DFT results

| crystal | space group | expt. | theory | result |
|---|---|---|---|---|
| monoclinic HfTiN | P2/m, no. 10 | - | PBEsol | average DOS within approximately ±0.4 eV of the Fermi level 0.642 states/eV per atom |
| cubic CrIr₃ | Pm3̄m, no. 221 | - | r2SCAN+SOC | total magnetic moment per atom 0.37 μB per atom |
| Cu2Al3 | P-3m1 | a = 4.106, c = 5.094 Å (powder) | r2SCAN | cell parameter a 4.100 angstrom; lattice parameter c 4.992 angstrom; mass per unit volume 4.753 g cm⁻³; average nearest-neighbour interatomic distance 2.457 angstrom; mean bond length at the Cu site for 11-fold coordination 2.609 angstrom |
| orthorhombic PdPbSe | Pca2₁, no. 29 | - | rMS-RPBEl | computed band gap 0.00 eV |